Simulation summary

[r2SCAN meta-GGA] Zn3InAlO6 (zinc indium aluminum oxide) (R3m), Ga incorporated on the Zn sublattice (Ga_Zn) (site 1 of 3), 1 of 12 replaced: calculated widest band gap in the vicinity of the Fermi level = 1.804 eV, calculated HOMO-LUMO gap = 0.000 eV
[DFT (PBE)] MnP-type ZrTe (Pnma): density of states within about 0.2 eV of the Fermi energy = 0.438 states/eV per atom
[DFT (PBEsol)] TaVH (Cm): calculated band gap = 0.00 eV
[DFT (PBE)] wurtzite CuI (P63mc): calculated widest band gap in the vicinity of the Fermi level = 1.160 eV, calculated HOMO-LUMO gap = 1.160 eV [expt.: CuI (zincblende, F-43m): band gap 3.1 eV]
[DFT (PBE)] BaPbSn2O6 (barium lead tin oxide) (I-42m), Sc incorporated on the Sn sublattice (Sc_Sn), 1 of 6 replaced: substitution energy E_sub = -3.56 eV
[DFT (PBE)] Al2AsSb (R3m), Zn incorporated on the Al sublattice (Zn_Al) (next to 3 As and 1 Sb), 1 of 16 replaced (remark: doubtful: it includes the strain energy of another functional's geometry): substitution energy E_sub = 0.67 eV
[HSE06@PBE] MgZn2CdO4 (magnesium zinc cadmium oxide) (Pm): calculated band gap = 2.44 eV
[DFT (PBE)] Ti8Si7Ge (P2/m), neutral missing Ti atom (v_Ti) (next to 8 Si and 4 Ti), 32 atoms per supercell: mean outward relaxation of the nearest neighbours around the defect = -0.069 Å, displacement d_max of the most displaced host atom = 0.153 Å
[r2SCAN+rVV10] SnGeBi4Te8 (C2/m): electron effective mass m* = 0.14 m0
[MS2] Ti2Si3C5 (P3m1), V substituting for Ti (site 1 of 2), 1 in 6: calculated widest band gap in the vicinity of the Fermi level = 1.211 eV, calculated HOMO-LUMO gap = 0.000 eV
[DFT (PBE)] Lu-In compound LuIn3 (Pm-3m), Zr incorporated on the Lu sublattice (Zr_Lu), 1 of 8 replaced: density of states within about 0.4 eV of the Fermi energy = 0.370 states/eV per atom
[DFT (PBE)] Y2TaNbO8 (yttrium tantalum niobium oxide) (Immm) (remark: doubtful: the cell and its end members may not have kept one structure): mixing energy relative to YTaO4 and YNbO4 in the Cmmm structure = 0.004 meV per atom
[PW91] YScInN3 (yttrium scandium indium nitride) (Imm2), (010) facet, slab thickness = 7.1 Å: calculated band gap = 1.19 eV
[PET-OMat-S (machine-learned potential)] VNbO5 (vanadium niobium oxide) (P2/m): highest Γ-point phonon frequency of the simulation cell = 985.4 cm^-1
[HSE06 hybrid DFT] Sn4GeS3Te2(010) slab (R3m), slab thickness = 8.3 Å: ionization energy = 4.81 eV
[r2SCAN+D3(BJ)] CdI2-type SnSe2, isolated sheet, 1L: calculated lowest direct band-gap energy E_dir = 1.461 eV [expt.: bulk SnSe2 (P-3m1): smallest direct gap 1.62 eV (optical measurement)]